Computed values

## AlBN2 [P-4m2, No. 115]
WC results
me*: 0.41 m_e

## C9H11NS3 [P1]
r2SCAN+D3(BJ) results
remark: doubtful
me*: 3.14 m_e

## Ba3SrGe2O6 [P-3m1, No. 164], +1% biaxial strain in the (10-10) plane
rSCAN results
remark: doubtful
me*: 0.96 m_e

## Ca2OPo [P4/nmm, No. 129]
r2SCAN results
me*: 0.34 m_e

## C6H4BBrO2 [C2/c, No. 15], -2.25% biaxial strain in the (001) plane, other dimensions held
HSE06+D3 results
me*: 1.38 m_e

## CaTiCl6 [R-3]
r2SCAN results
remark: doubtful
me*: 2.87 m_e

## NaSb3O4Br2 [Amm2, No. 38]
HSE06 results
me*: 0.55 m_e

## hexagonal WO3 [P6/mmm], +2% biaxial strain in the (11-20) plane
r2SCAN results
me*: 0.28 m_e
observed: unstrained WO3 (P21/c): electron mass = 0.9 m_e (298 K, approximate value)

## ZrTiGe2O8 [I-4, No. 82]
HSE06 results
remark: doubtful
me*: 8.56 m_e

## ordered In0.5Ga0.5P [R3m, No. 160]
PBEsol results
me*: 0.07 m_e
observed: In0.5Ga0.5P (alloy, F-43m): electron mass = 0.092 m_e (film, optically detected cyclotron resonance)

## Na2SrBe2F8 [R-3m]
PBEsol results
me*: 0.56 m_e

## ordered Ga0.5Al0.5As [P3m1, No. 156]
PBEsol results
me*: 0.09 m_e